Relaxed structures from a DFT study of interstitial Pt in BAs (F-43m)

They can include metastable forms and reference structures, such as a clean host or a free molecule. Learned potentials proposed many of the starting structures, and made any amorphous part.

A periodic cell (As27B27Pt, charge +4), relaxed in r2SCAN with forces of up to 0.25 eV/Å left:
55
Lattice="-7.1767 0 7.1767 0 7.1767 7.1767 -7.1767 7.1767 0" pbc="T T T"
B -2.352 2.336 0.042
B -7.163 7.176 0.018
B -4.801 4.843 0.077
B -4.773 2.398 2.407
B -0.023 2.351 2.373
B -7.157 4.792 2.399
B -2.389 4.788 2.41
B -4.796 7.141 2.383
B -9.521 7.204 2.378
As -3.581 3.591 3.615
As -5.969 5.969 3.615
As -8.375 8.376 3.627
B -4.767 9.152 4.726
B -4.791 0.047 4.823
B -7.153 2.384 4.81
B -2.385 2.407 4.792
B -9.451 4.824 4.816
B -4.776 4.779 4.791
B -0.049 4.846 4.832
B -2.349 7.128 4.824
B -7.169 7.169 4.769
As -5.966 3.592 6.007
As -8.331 6.034 6.034
As -3.579 5.965 6.008
As -6.002 8.337 6.038
As -10.755 8.4 6.019
As -8.377 10.769 6.012
B -4.791 2.396 7.183
B -7.159 4.781 7.182
B -9.563 7.201 7.19
B -4.745 7.169 7.184
B -7.154 9.603 7.177
B -9.553 11.969 7.184
As -8.371 3.604 8.392
As -10.746 6.009 8.421
As -5.998 6.021 8.375
As -13.141 8.37 8.399
As -8.345 8.387 8.387
As -3.59 8.37 8.41
As -10.751 10.759 8.351
As -5.968 10.771 8.416
As -8.358 13.151 8.4
B -4.772 4.842 9.487
B -7.167 7.192 9.586
B -9.547 9.567 9.576
As -13.46 10.932 10.649
As -10.671 8.19 10.73
As -8.377 5.995 10.788
As -5.974 8.39 10.794
As -8.297 10.749 10.796
As -10.756 13.314 10.802
Pt -11.235 10.884 11.266
As -8.352 8.363 13.182
As -13.143 13.17 13.189
As -10.59 10.946 13.486

A periodic cell (As27B27Pt, charge +4, net moment 2 μB), relaxed in r2SCAN with forces of up to 0.21 eV/Å left:
55
Lattice="-7.1767 0 7.1767 0 7.1767 7.1767 -7.1767 7.1767 0" pbc="T T T"
B -2.356 2.349 0.032
B -4.817 4.822 0.035
B -0.041 2.329 2.328
B -4.842 7.138 2.335
B -2.365 0.011 2.353
B -4.782 2.393 2.388
As -3.589 3.585 3.598
As -5.986 5.97 3.597
As -8.379 8.366 3.598
B -5.069 9.277 4.554
B -4.801 0.022 4.807
B -7.154 2.371 4.806
B -2.393 2.396 4.77
B -4.78 4.779 4.769
B -0.03 4.806 4.814
B -9.445 4.891 4.82
B -2.374 7.148 4.812
B -7.177 7.173 4.758
As -5.973 3.593 5.985
As -8.309 6.043 6.045
As -3.591 5.968 5.984
As -10.757 8.381 5.986
As -5.999 8.35 6.029
As -8.383 10.762 5.985
B -4.797 2.377 7.145
B -7.152 4.781 7.177
B -2.38 4.794 7.151
B -9.569 7.2 7.179
B -4.756 7.17 7.167
B -7.178 9.597 7.165
As -13.164 8.361 8.341
As -10.765 10.76 8.286
As -8.359 3.609 8.385
As -10.747 5.994 8.389
As -5.98 6.009 8.365
As -8.339 8.373 8.365
As -3.595 8.373 8.387
As -5.976 10.756 8.385
As -8.371 13.155 8.359
B -4.792 4.798 9.496
B -9.553 9.556 9.505
B -7.162 11.981 9.529
B -9.566 4.787 9.569
B -7.168 7.182 9.573
As -10.716 8.198 10.703
As -13.344 10.808 10.709
As -8.371 5.984 10.774
As -5.977 8.376 10.776
As -8.261 10.763 10.779
As -10.764 13.274 10.779
Pt -10.885 10.686 11.125
As -8.368 8.368 13.159
As -13.155 13.159 13.159
As -10.579 10.948 13.448
B -7.181 7.167 14.333

A periodic cell (As27B27Pt, charge +2), relaxed in r2SCAN with forces of up to 0.30 eV/Å left:
55
Lattice="-7.1767 0 7.1767 0 7.1767 7.1767 -7.1767 7.1767 0" pbc="T T T"
B -2.372 2.362 0.026
B -4.807 4.806 0.046
B -2.365 0.038 2.336
B -0.04 2.36 2.32
B -4.786 2.4 2.406
B -7.167 4.794 2.401
B -2.4 4.786 2.405
B -4.796 7.163 2.398
As -3.591 3.591 3.595
As -5.98 5.98 3.595
As -8.363 8.378 3.615
B -4.807 0.072 4.839
B -7.171 2.384 4.8
B -2.401 2.405 4.797
B -9.442 4.81 4.846
B -4.786 4.785 4.789
B -0.069 4.814 4.835
B -7.166 7.177 4.791
B -2.392 7.173 4.8
B -4.817 9.457 4.813
As -5.982 3.589 5.977
As -3.593 5.98 5.979
As -5.989 8.347 6.045
As -10.767 8.397 6.008
As -8.394 10.77 6.009
As -8.329 6.014 6.051
B -4.808 2.365 7.142
B -7.177 4.768 7.181
B -2.386 4.802 7.155
B -9.578 7.186 7.2
B -4.769 7.165 7.19
B -7.181 9.579 7.198
B -7.177 14.343 7.18
As -10.73 10.705 8.234
As -8.387 3.596 8.374
As -10.77 5.989 8.394
As -6.006 5.999 8.372
As -13.151 8.359 8.366
As -8.365 8.367 8.393
As -3.596 8.384 8.381
As -5.989 10.77 8.395
As -8.371 13.145 8.374
B -4.859 4.659 9.243
B -7.176 7.173 9.599
B -9.577 9.569 9.575
As -8.392 5.987 10.777
As -10.769 8.32 10.762
As -5.982 8.387 10.776
As -8.317 10.762 10.766
As -13.443 10.631 10.888
As -10.578 13.483 10.947
Pt -11.232 11.295 10.963
As -8.372 8.368 13.16
As -13.153 13.153 13.165
As -10.754 10.776 13.332

A periodic cell (As27B27Pt), relaxed in r2SCAN with forces of up to 0.31 eV/Å left:
55
Lattice="-7.1767 0 7.1767 0 7.1767 7.1767 -7.1767 7.1767 0" pbc="T T T"
B -2.326 2.332 0.041
B -0.03 0.064 0.06
B -4.573 4.619 0.2
B -4.761 2.377 2.416
B -0.024 2.368 2.361
B -7.148 4.794 2.391
B -9.565 7.16 2.41
As -3.577 3.601 3.571
As -5.961 5.993 3.575
As -8.369 8.376 3.587
B -4.765 0.09 4.748
B -0.16 4.875 4.716
B -7.162 2.401 4.782
B -2.395 2.404 4.776
B -9.505 4.802 4.775
B -4.772 4.792 4.778
B -7.158 7.18 4.774
As -5.969 3.598 5.97
As -8.345 5.999 5.966
As -3.576 5.991 5.963
As -5.956 8.341 5.962
As -10.751 8.397 5.962
As -8.432 10.789 5.961
B -4.775 2.406 7.173
B -7.165 4.79 7.171
B -2.393 4.802 7.176
B -9.553 7.197 7.151
B -4.764 7.176 7.171
B -7.151 9.59 7.163
As -10.75 6.016 8.348
As -5.966 5.994 8.348
As -8.355 8.394 8.341
As -8.367 3.592 8.367
As -13.151 8.385 8.371
As -3.576 8.362 8.377
As -5.933 10.741 8.449
As -10.748 10.781 8.352
As -8.36 13.157 8.37
B -9.584 4.806 9.535
B -4.762 4.8 9.521
B -7.163 7.197 9.543
B -11.947 7.189 9.558
B -9.547 9.585 9.552
As -13.14 10.732 10.576
As -8.408 6.011 10.683
As -10.731 8.368 10.73
As -5.963 8.399 10.733
As -8.345 10.779 10.742
As -10.772 13.15 10.781
B -9.557 7.184 11.942
B -11.903 9.498 11.927
Pt -12.805 11.317 12.861
As -13.353 13.518 12.996
As -8.365 8.379 13.157
As -10.535 10.7 13.167

A periodic cell (As27B27Pt, charge +1, net moment 1 μB), relaxed in r2SCAN with forces of up to 0.25 eV/Å left:
55
Lattice="-7.1767 0 7.1767 0 7.1767 7.1767 -7.1767 7.1767 0" pbc="T T T"
B -2.356 2.349 0.043
B -4.8 4.799 0.046
B -2.359 0.042 2.346
B -0.053 2.332 2.338
B -4.784 2.398 2.404
B -7.167 4.791 2.401
B -2.397 4.785 2.404
B -4.793 7.165 2.402
As -3.591 3.592 3.592
As -5.982 5.981 3.594
As -8.371 8.373 3.599
B -4.805 0.068 4.832
B -7.164 2.383 4.803
B -2.4 2.401 4.794
B -4.787 4.786 4.792
B -0.058 4.808 4.813
B -7.173 7.181 4.792
B -2.389 7.167 4.802
B -4.779 9.461 4.842
B -9.421 4.793 4.877
As -5.983 3.592 5.981
As -8.338 6.013 6.041
As -3.595 5.983 5.982
As -10.77 8.395 6.002
As -5.995 8.368 6.012
As -8.39 10.774 5.997
B -4.803 2.368 7.15
B -7.174 4.787 7.191
B -2.401 4.792 7.17
B -9.579 7.189 7.2
B -4.782 7.182 7.184
B -7.184 9.583 7.193
B -7.172 14.332 7.177
As -10.772 10.728 8.268
As -8.378 3.589 8.374
As -10.77 5.988 8.391
As -6.003 6.017 8.369
As -13.154 8.355 8.365
As -8.374 8.379 8.385
As -3.591 8.378 8.376
As -5.989 10.772 8.389
As -8.374 13.144 8.373
B -4.966 4.639 9.321
B -7.184 7.187 9.592
B -9.582 9.578 9.582
As -8.391 5.992 10.773
As -10.762 8.319 10.771
As -5.984 8.387 10.775
As -13.416 10.713 10.764
As -8.309 10.762 10.774
As -10.611 13.466 10.906
Pt -11.162 11.258 11.003
As -8.366 8.363 13.159
As -13.146 13.145 13.152
As -10.74 10.745 13.347

A periodic cell (As27B27Pt, charge +3, net moment 1 μB), relaxed in r2SCAN with forces of up to 0.25 eV/Å left:
55
Lattice="-7.1767 0 7.1767 0 7.1767 7.1767 -7.1767 7.1767 0" pbc="T T T"
B -2.346 2.347 0.048
B -7.167 7.17 0.009
B -4.799 4.836 0.078
B -2.356 0.025 2.369
B -0.035 2.325 2.361
B -4.773 2.397 2.414
B -7.149 4.796 2.396
B -2.385 4.785 2.421
B -4.799 7.139 2.379
As -3.581 3.59 3.614
As -5.97 5.973 3.613
As -8.376 8.367 3.621
B -4.933 9.25 4.62
B -4.791 0.039 4.827
B -7.149 2.383 4.815
B -4.775 4.781 4.798
B -0.044 4.817 4.836
B -9.41 4.859 4.813
B -7.17 7.173 4.782
B -2.373 7.15 4.818
B -9.564 9.577 4.8
As -5.965 3.59 6.004
As -3.582 5.973 6.001
As -10.756 8.391 6.011
As -5.994 8.36 6.036
As -8.383 10.771 6.013
As -8.315 6.035 6.058
B -7.151 4.777 7.198
B -9.565 7.198 7.202
B -4.753 7.178 7.183
B -11.963 9.565 7.183
B -7.166 9.6 7.189
B -9.562 11.971 7.189
As -10.756 10.757 8.345
As -8.356 3.601 8.406
As -10.744 6.004 8.424
As -5.979 6.016 8.381
As -13.145 8.36 8.38
As -8.348 8.382 8.393
As -3.587 8.379 8.402
As -5.967 10.768 8.41
As -8.361 13.15 8.389
B -4.806 4.797 9.494
B -7.165 7.185 9.593
B -9.555 9.569 9.582
As -10.724 8.231 10.737
As -13.4 10.823 10.715
As -8.372 5.993 10.792
As -5.973 8.385 10.791
As -8.278 10.754 10.785
As -10.742 13.326 10.802
Pt -11.113 10.93 11.262
As -8.359 8.368 13.172
As -13.143 13.159 13.179
As -10.581 10.947 13.496

A periodic cell (As64B64Pt, charge +2), relaxed in r2SCAN with forces of up to 0.14 eV/Å left:
129
Lattice="-9.5689 0 9.5689 0 9.5689 9.5689 -9.5689 9.5689 0" pbc="T T T"
B -4.747 4.75 0.027
B -9.563 9.565 0.003
B -7.194 7.19 0.058
B -2.381 0.006 2.385
B -4.776 2.4 2.385
B -7.174 4.785 2.404
B -2.397 4.778 2.389
B -9.574 7.184 2.408
B -4.786 7.172 2.405
B -7.184 9.573 2.409
B -9.567 11.957 2.389
As -3.592 3.592 3.59
As -5.982 5.979 3.602
As -8.374 8.373 3.604
As -10.76 10.765 3.589
B -4.73 0.061 4.711
B -0.067 4.726 4.722
B -7.17 2.397 4.786
B -2.397 2.388 4.768
B -9.565 4.785 4.789
B -4.783 4.784 4.791
B -11.94 7.184 4.779
B -7.176 7.176 4.794
B -2.396 7.171 4.789
B -9.569 9.573 4.79
B -4.783 9.565 4.79
B -7.181 11.943 4.783
As -5.98 3.594 5.985
As -8.373 5.98 5.985
As -3.592 5.979 5.987
As -10.756 8.376 5.984
As -5.98 8.372 5.985
As -13.133 10.793 5.988
As -8.375 10.759 5.986
As -10.804 13.121 5.988
B -7.187 0.09 7.244
B -9.57 2.398 7.183
B -4.788 2.398 7.184
B -11.945 4.777 7.183
B -7.177 4.785 7.18
B -2.402 4.783 7.186
B -14.249 7.21 7.209
B -9.567 7.176 7.179
B -4.784 7.177 7.179
B -0.094 7.184 7.25
B -11.957 9.567 7.176
B -7.175 9.569 7.178
B -2.392 9.572 7.184
B -4.769 11.946 7.183
B -9.574 11.954 7.179
B -7.194 14.253 7.224
As -8.373 3.592 8.376
As -10.759 5.98 8.376
As -5.979 5.979 8.37
As -13.116 8.396 8.442
As -8.371 8.373 8.369
As -3.59 8.374 8.372
As -15.546 10.812 8.431
As -10.767 10.761 8.384
As -5.98 10.764 8.372
As -8.404 13.116 8.439
As -13.159 13.154 8.379
As -10.821 15.545 8.436
B -11.951 2.388 9.57
B -7.186 2.407 9.589
B -9.573 4.781 9.565
B -4.784 4.784 9.566
B -11.944 7.164 9.592
B -7.173 7.178 9.557
B -2.408 7.19 9.587
B -14.361 9.575 9.599
B -9.565 9.565 9.568
B -4.777 9.58 9.557
B -11.962 11.959 9.576
B -7.164 11.95 9.585
B -9.58 14.358 9.597
As -8.37 5.977 10.742
As -5.969 8.379 10.737
As -13.136 15.544 10.747
As -10.763 3.588 10.766
As -13.152 5.98 10.781
As -15.552 8.382 10.801
As -10.761 8.375 10.771
As -17.94 10.762 10.771
As -13.148 10.764 10.786
As -8.375 10.767 10.764
As -3.584 10.767 10.762
As -15.542 13.141 10.754
As -10.768 13.146 10.786
As -5.981 13.153 10.779
As -8.388 15.547 10.801
As -10.761 17.941 10.769
B -7.188 4.749 11.901
B -9.575 7.159 11.935
B -4.733 7.195 11.888
B -7.157 9.586 11.924
B -11.954 9.561 11.976
B -14.353 11.957 11.97
B -9.562 11.953 11.972
B -11.958 14.354 11.966
As -15.469 15.489 12.978
As -10.788 5.982 13.141
As -8.4 8.413 13.1
As -5.981 10.79 13.134
As -17.931 13.145 13.15
As -13.137 17.936 13.14
As -13.158 8.367 13.165
As -15.548 10.758 13.162
As -10.754 10.755 13.174
As -13.141 13.142 13.16
As -8.371 13.156 13.164
As -10.76 15.547 13.159
B -7.103 7.185 13.934
B -14.343 14.347 14.342
B -9.556 9.556 14.38
B -11.951 11.952 14.362
As -15.542 13.105 15.544
As -13.106 15.549 15.54
As -10.783 8.369 15.558
As -13.152 10.756 15.552
As -8.371 10.785 15.556
As -10.758 13.155 15.551
As -18.306 15.324 15.743
Pt -16.146 16.11 15.705
As -15.342 18.278 15.721
As -10.757 10.762 17.944
As -13.144 13.148 17.939
As -17.932 17.93 17.951
As -15.549 15.542 18.095

A periodic cell (As64B64Pt), relaxed in r2SCAN:
129
Lattice="-9.5689 0 9.5689 0 9.5689 9.5689 -9.5689 9.5689 0" pbc="T T T"
B -2.395 2.39 0.005
B -0.068 0.086 0.073
B -4.702 4.68 0.06
B -6.967 6.992 0.216
B -7.165 4.73 2.443
B -2.389 4.774 2.395
B -9.559 7.172 2.405
B -4.787 7.179 2.392
B -7.179 9.574 2.397
B -9.571 11.962 2.398
As -3.59 3.576 3.59
As -5.975 5.969 3.593
As -8.368 8.372 3.592
As -10.767 10.758 3.59
B -0.055 4.728 4.738
B -4.782 4.779 4.785
B -7.175 7.169 4.783
B -9.567 9.564 4.783
B -4.79 9.561 4.778
B -11.972 11.944 4.787
B -7.174 11.955 4.781
As -5.982 3.586 5.974
As -8.372 5.975 5.978
As -3.595 5.978 5.971
As -10.761 8.368 5.977
As -5.982 8.365 5.979
As -13.168 10.751 5.982
As -8.371 10.756 5.976
As -10.782 13.139 5.985
B -7.171 0.101 7.127
B -0.185 7.233 7.118
B -7.153 14.251 7.139
B -4.784 2.396 7.173
B -7.177 4.78 7.174
B -2.421 4.768 7.17
B -14.296 7.18 7.176
B -9.569 7.169 7.174
B -4.787 7.171 7.174
B -11.955 9.568 7.173
B -7.178 9.56 7.174
B -9.58 11.935 7.169
B -4.774 11.945 7.174
As -8.375 3.586 8.37
As -10.764 5.973 8.372
As -5.983 5.976 8.369
As -13.135 8.381 8.372
As -8.374 8.364 8.37
As -3.594 8.373 8.367
As -15.542 10.784 8.366
As -10.768 10.754 8.37
As -5.977 10.753 8.368
As -13.168 13.149 8.369
As -8.376 13.099 8.367
As -10.847 15.547 8.375
B -7.181 2.394 9.571
B -9.571 4.778 9.568
B -4.788 4.783 9.568
B -11.959 7.165 9.571
B -7.178 7.171 9.566
B -2.421 7.179 9.581
B -14.354 9.571 9.554
B -9.57 9.559 9.567
B -4.784 9.563 9.566
B -7.171 11.935 9.573
B -11.964 11.957 9.561
B -9.564 14.351 9.567
As -10.766 3.583 10.766
As -13.143 5.965 10.784
As -8.376 5.974 10.761
As -15.536 8.395 10.775
As -10.767 8.364 10.763
As -5.98 8.368 10.759
As -17.947 10.784 10.791
As -13.161 10.764 10.755
As -8.374 10.754 10.763
As -3.583 10.751 10.766
As -5.977 13.117 10.786
As -15.554 13.157 10.764
As -10.768 13.151 10.757
As -13.164 15.547 10.77
As -10.767 17.928 10.772
As -8.346 15.492 10.865
B -7.182 4.78 11.96
B -9.572 7.167 11.958
B -4.781 7.173 11.954
B -11.969 9.563 11.951
B -7.176 9.567 11.951
B -4.78 11.93 11.975
B -14.355 11.959 11.956
B -9.57 11.958 11.952
B -11.959 14.35 11.955
B -11.963 19.123 11.969
As -10.784 5.971 13.144
As -13.17 8.366 13.142
As -8.374 8.38 13.134
As -10.77 10.765 13.139
As -17.949 13.139 13.149
As -15.534 15.547 13.136
As -5.984 10.747 13.166
As -15.551 10.763 13.155
As -8.373 13.136 13.165
As -13.154 13.153 13.15
As -10.764 15.546 13.154
As -13.162 17.932 13.163
B -11.99 7.176 14.32
B -7.165 7.179 14.298
B -9.569 9.579 14.33
B -11.961 11.957 14.349
B -7.176 11.971 14.335
B -9.567 14.348 14.349
B -14.344 14.354 14.345
B -11.952 16.74 14.346
B -14.37 19.111 14.371
As -17.942 15.486 15.353
As -10.818 8.395 15.48
As -13.162 10.759 15.542
As -8.372 10.809 15.504
As -15.52 13.134 15.533
As -10.767 13.158 15.545
As -13.137 15.545 15.535
As -15.577 17.918 15.576
B -11.972 9.574 16.736
B -9.574 11.966 16.741
B -11.96 14.344 16.748
Pt -17.582 16.108 17.65
As -18.153 18.312 17.8
As -10.798 10.792 17.95
As -13.132 13.118 17.947
As -15.304 15.473 17.997

A periodic cell (As64B64Pt, charge +1, net moment 1 μB), relaxed in r2SCAN with forces of up to 0.21 eV/Å left:
129
Lattice="-9.5689 0 9.5689 0 9.5689 9.5689 -9.5689 9.5689 0" pbc="T T T"
B -4.737 4.73 0.045
B -7.19 7.184 0.059
B -4.782 2.386 2.394
B -7.171 4.779 2.4
B -2.4 4.77 2.388
B -9.575 7.176 2.405
B -4.784 7.166 2.401
B -7.182 9.567 2.406
B -9.575 11.934 2.381
As -3.59 3.582 3.59
As -5.979 5.973 3.599
As -8.374 8.367 3.599
As -10.768 10.753 3.589
B -4.72 0.069 4.727
B -0.078 4.695 4.707
B -7.172 2.393 4.787
B -2.389 2.39 4.776
B -9.566 4.78 4.79
B -4.782 4.777 4.789
B -11.938 7.178 4.782
B -7.176 7.171 4.79
B -2.398 7.165 4.785
B -9.57 9.565 4.789
B -4.785 9.559 4.789
B -7.183 11.933 4.779
As -5.979 3.587 5.986
As -8.371 5.976 5.986
As -3.591 5.973 5.984
As -10.756 8.373 5.988
As -5.98 8.365 5.986
As -13.121 10.795 5.984
As -8.375 10.754 5.985
As -10.787 13.124 5.979
B -7.185 0.093 7.236
B -9.571 2.391 7.182
B -11.936 4.762 7.188
B -7.177 4.78 7.181
B -9.567 7.171 7.181
B -4.785 7.171 7.181
B -0.075 7.189 7.204
B -11.946 9.575 7.184
B -7.176 9.562 7.18
B -2.403 9.569 7.184
B -4.775 11.935 7.187
B -14.348 11.967 7.185
B -9.569 11.955 7.177
B -11.962 14.348 7.177
B -7.192 14.256 7.205
B -14.201 7.192 7.257
As -8.374 3.585 8.376
As -10.759 5.974 8.38
As -5.981 5.975 8.374
As -13.105 8.404 8.442
As -8.371 8.367 8.374
As -3.594 8.368 8.378
As -15.546 10.811 8.425
As -10.755 10.765 8.383
As -5.983 10.756 8.379
As -8.388 13.135 8.406
As -13.154 13.159 8.379
As -10.796 15.546 8.404
B -7.184 2.401 9.585
B -9.574 4.774 9.566
B -11.94 7.168 9.594
B -7.178 7.169 9.566
B -14.356 9.578 9.597
B -9.563 9.563 9.574
B -4.786 9.566 9.57
B -2.384 11.942 9.57
B -11.959 11.959 9.574
B -7.174 11.95 9.582
B -14.354 14.35 9.571
B -9.574 14.356 9.583
B -11.975 16.744 9.583
B -9.561 19.118 9.562
As -10.766 3.576 10.764
As -13.145 5.973 10.78
As -8.38 5.968 10.751
As -15.549 8.381 10.796
As -10.761 8.37 10.771
As -5.983 8.37 10.755
As -17.94 10.75 10.761
As -13.148 10.766 10.784
As -8.37 10.76 10.772
As -3.588 10.756 10.767
As -15.546 13.132 10.751
As -5.975 13.138 10.782
As -10.765 13.152 10.777
As -13.154 15.544 10.767
As -8.387 15.544 10.795
As -10.764 17.933 10.765
B -7.193 4.726 11.898
B -9.581 7.167 11.944
B -4.783 7.177 11.934
B -11.954 9.561 11.973
B -7.17 9.567 11.954
B -14.353 11.955 11.969
B -9.565 11.956 11.97
B -11.961 14.35 11.968
B -11.96 19.126 11.958
As -15.551 15.482 13.028
As -10.789 5.97 13.132
As -8.404 8.393 13.132
As -5.98 10.776 13.144
As -17.941 13.121 13.135
As -13.158 8.364 13.161
As -15.548 10.753 13.159
As -10.761 10.761 13.17
As -13.15 13.146 13.162
As -8.369 13.155 13.162
As -10.759 15.544 13.158
As -13.152 17.924 13.153
B -7.365 6.988 14.065
B -9.571 9.562 14.374
B -11.959 11.953 14.363
B -14.358 14.342 14.35
As -15.545 13.096 15.549
As -13.087 15.536 15.55
As -10.794 8.379 15.555
As -13.157 10.754 15.553
As -8.377 10.781 15.555
As -10.756 13.146 15.553
As -18.227 15.444 15.566
As -15.33 18.297 15.727
Pt -15.979 16.116 15.782
As -10.758 10.752 17.942
As -13.143 13.136 17.942
As -17.924 17.922 17.934
As -15.526 15.525 18.129

A periodic cell (As27B27Pt), relaxed in r2SCAN with forces of up to 0.17 eV/Å left:
55
Lattice="-7.1767 0 7.1767 0 7.1767 7.1767 -7.1767 7.1767 0" pbc="T T T"
B -7.152 7.157 0.006
B -2.321 2.333 0.089
B -4.797 4.793 0.064
B -2.354 0.039 2.368
B -0.052 2.346 2.364
B -4.788 2.403 2.408
B -7.178 4.797 2.415
B -2.401 4.791 2.409
B -4.794 7.181 2.422
As -3.599 3.601 3.598
As -5.994 5.995 3.604
As -8.381 8.375 3.592
B -4.81 0.061 4.807
B -7.168 2.393 4.807
B -2.404 2.403 4.795
B -4.795 4.797 4.8
B -0.076 4.822 4.811
B -7.194 7.192 4.801
B -2.383 7.164 4.81
B -9.458 4.736 4.898
B -4.649 9.41 4.97
As -5.997 3.608 5.989
As -8.395 6.013 5.997
As -3.607 6.001 5.988
As -10.784 8.398 5.992
As -6.018 8.403 5.987
As -8.399 10.786 5.991
B -4.801 2.405 7.174
B -7.205 4.812 7.179
B -2.404 4.803 7.173
B -9.595 7.198 7.197
B -4.814 7.218 7.169
B -7.199 9.598 7.195
As -6.035 6.053 8.325
As -10.787 10.788 8.31
As -8.37 3.591 8.38
As -10.78 6 8.398
As -13.153 8.374 8.377
As -8.397 8.4 8.378
As -3.592 8.373 8.379
As -5.999 10.778 8.396
As -8.371 13.155 8.372
B -4.872 4.881 9.409
B -7.204 7.207 9.582
B -9.591 9.592 9.591
As -13.469 10.885 10.619
As -10.811 13.403 10.693
As -8.402 6.009 10.777
As -10.745 8.316 10.794
As -6.001 8.399 10.774
As -8.329 10.763 10.785
Pt -11.235 11.13 11.11
As -13.139 13.137 13.144
As -8.356 8.361 13.169
As -10.704 10.708 13.411

A periodic cell (As27B27Pt, charge +2), relaxed in HSE06 with forces of up to 0.15 eV/Å left:
55
Lattice="-7.1767 0 7.1767 0 7.1767 7.1767 -7.1767 7.1767 0" pbc="T T T"
B -2.367 2.357 0.022
B -4.802 4.8 0.053
B -2.357 0.041 2.329
B -4.784 2.401 2.41
B -7.167 4.793 2.406
B -2.4 4.785 2.408
B -4.796 7.164 2.402
As -3.593 3.595 3.597
As -5.981 5.98 3.596
As -8.36 8.382 3.617
B -4.8 0.076 4.845
B -7.173 2.385 4.803
B -2.401 2.408 4.801
B -9.456 4.808 4.841
B -4.788 4.786 4.792
B -0.073 4.808 4.841
B -7.165 7.178 4.794
B -2.395 7.172 4.803
B -4.817 9.464 4.815
As -5.985 3.592 5.974
As -8.336 6.017 6.045
As -3.598 5.981 5.978
As -5.994 8.349 6.046
As -10.763 8.402 6.012
As -8.398 10.768 6.015
B -4.81 2.37 7.144
B -7.182 4.77 7.178
B -2.388 4.805 7.157
B -9.578 7.188 7.207
B -4.771 7.168 7.191
B -7.184 9.579 7.206
B -7.168 14.334 7.175
As -10.722 10.699 8.232
As -8.393 3.599 8.367
As -10.768 5.989 8.397
As -6.019 6.007 8.362
As -13.147 8.352 8.358
As -8.365 8.366 8.399
As -3.599 8.387 8.378
As -5.989 10.767 8.399
As -8.363 13.141 8.368
B -4.845 4.673 9.228
B -7.214 2.36 9.486
B -7.176 7.172 9.609
B -9.575 9.567 9.579
As -8.395 5.984 10.778
As -10.769 8.323 10.762
As -5.979 8.39 10.777
As -8.321 10.76 10.764
As -13.458 10.609 10.902
Pt -11.247 11.304 10.94
As -10.564 13.494 10.948
As -8.365 8.358 13.157
As -13.141 13.141 13.158
As -10.754 10.769 13.324

A periodic cell (As27B27Pt, charge +1, net moment 1 μB), relaxed in HSE06 with forces of up to 0.27 eV/Å left:
55
Lattice="-7.1767 0 7.1767 0 7.1767 7.1767 -7.1767 7.1767 0" pbc="T T T"
B -2.346 2.342 0.042
B -4.796 4.794 0.052
B -2.349 0.047 2.334
B -0.055 2.319 2.324
B -4.78 2.401 2.406
B -7.165 4.793 2.406
B -2.397 4.779 2.405
B -4.793 7.162 2.405
As -3.593 3.595 3.597
As -5.985 5.984 3.601
As -8.37 8.371 3.599
B -4.798 0.075 4.833
B -7.164 2.387 4.805
B -2.399 2.4 4.793
B -4.79 4.787 4.795
B -0.066 4.803 4.811
B -7.174 7.185 4.799
B -2.393 7.167 4.803
B -4.782 9.472 4.838
B -9.429 4.796 4.876
As -5.986 3.597 5.986
As -8.341 6.018 6.041
As -3.603 5.987 5.982
As -10.767 8.401 6.006
As -5.997 8.376 6.015
As -8.398 10.772 6
B -4.805 2.37 7.153
B -7.175 4.794 7.192
B -2.408 4.794 7.169
B -9.58 7.192 7.206
B -4.786 7.186 7.185
B -7.188 9.586 7.197
B -7.163 14.315 7.166
As -10.771 10.726 8.27
As -8.375 3.591 8.37
As -10.767 5.988 8.394
As -6.004 6.021 8.37
As -13.151 8.341 8.353
As -8.374 8.381 8.392
As -3.593 8.381 8.373
As -5.99 10.769 8.393
As -8.369 13.137 8.366
B -4.969 4.634 9.323
B -7.184 7.187 9.599
B -9.582 9.577 9.585
As -8.397 5.992 10.771
As -10.765 8.322 10.771
As -5.981 8.393 10.775
As -13.433 10.698 10.761
As -8.312 10.764 10.772
As -10.593 13.484 10.906
Pt -11.162 11.267 10.992
As -13.133 13.13 13.137
As -8.357 8.353 13.156
As -10.734 10.74 13.351

A periodic cell (As27B27Pt), relaxed in HSE06 with forces of up to 0.33 eV/Å left:
55
Lattice="-7.1767 0 7.1767 0 7.1767 7.1767 -7.1767 7.1767 0" pbc="T T T"
B -0.039 0.075 0.073
B -2.325 2.323 0.054
B -4.575 4.621 0.192
B -4.759 2.376 2.415
B -0.039 2.363 2.364
B -7.141 4.793 2.393
As -3.577 3.606 3.566
As -5.955 5.995 3.572
As -8.379 8.365 3.59
B -4.773 0.096 4.752
B -7.161 2.403 4.784
B -2.394 2.41 4.774
B -9.501 4.795 4.778
B -4.768 4.796 4.777
B -7.156 7.178 4.772
Pt -5.635 11.306 5.69
As -5.965 3.603 5.963
As -8.344 6 5.964
As -3.57 5.994 5.957
As -5.953 8.342 5.955
As -10.751 8.402 5.961
As -8.428 10.792 5.962
B -9.554 7.198 7.148
B -4.777 2.409 7.171
B -7.164 4.789 7.167
B -2.392 4.806 7.176
B -4.764 7.173 7.167
B -7.149 9.586 7.16
As -10.749 6.018 8.345
As -5.967 5.994 8.342
As -8.354 8.394 8.338
As -10.746 10.782 8.347
As -8.367 3.599 8.364
As -3.577 8.348 8.385
As -13.148 8.395 8.376
As -5.934 10.736 8.445
As -8.359 13.154 8.378
B -9.583 4.811 9.534
B -4.768 4.795 9.517
B -7.161 7.197 9.54
B -9.544 9.588 9.549
B -11.944 7.192 9.556
B -9.575 14.32 9.599
As -13.145 10.722 10.57
As -8.404 6.014 10.682
As -10.725 8.37 10.726
As -5.967 8.403 10.731
As -8.34 10.777 10.739
As -10.788 13.136 10.795
B -7.33 4.881 11.897
B -9.551 7.188 11.941
B -11.9 9.498 11.922
As -13.362 13.533 13.01
As -8.364 8.383 13.158
As -10.523 10.689 13.171
